Computed values

Calculations on ordered Si0.5Ge0.5 in P2/c (biaxially strained by +4.5% in the (001) plane) with PBE yield a calculated band gap Eg of 0.00 eV. When Si0.5Ge0.5 (alloy, amorphous) is measured, the optical gap is 1.45 eV (film, hydrogenated a-Si,Ge:H, about 50 at.% Ge, glow discharge, Tauc plot). Calculations on ordered MoS1.5Se0.5 in P21/m with r2SCAN+D3(BJ) yield a calculated minimum direct band gap of 1.548 eV. With PBEsol, we obtain for Ni in Im-3m a magnetic moment per atom of 0.54 μ_B/atom. Experiment gives Ni (bcc, Im-3m) a saturation moment per atom of 0.52 μB (film, grown on GaAs(100), thickness up to 3.5 nm). Calculations on Ga2Al4AsPSb4 in P3m1 (biaxially strained by -0.8% in the (0001) plane) with PBE0@PBE yield a calculated minimum direct band gap of 1.362 eV. With CHGNet 0.3.0 (machine-learned potential), we obtain for matlockite-type BaFI in P4/nmm (+0.8% uniaxial strain along [100]) an E(ε) − E(0) of 0.160 meV/atom and a uniaxial normal stress (compression negative) of 0.209 GPa. With mBJ, we obtain for In2Si2O7 in C2/m (+2% biaxial strain in the (001) plane) an effective mass of electrons of 0.44 m_e. With LDA, we obtain for Sr2TiNbSe6 in P4/mmm (remark: doubtful) a density of states within about 0.2 eV of the Fermi energy of 0.408 states/eV per atom. With GFN1-xTB (tight binding), we obtain for h-BN (4 GPa) a volume per atom of 7.9 Å^3/atom. Experimentally, BN (P63/mmc) at ambient pressure has a volume of 9.04 Å³/atom (diffraction).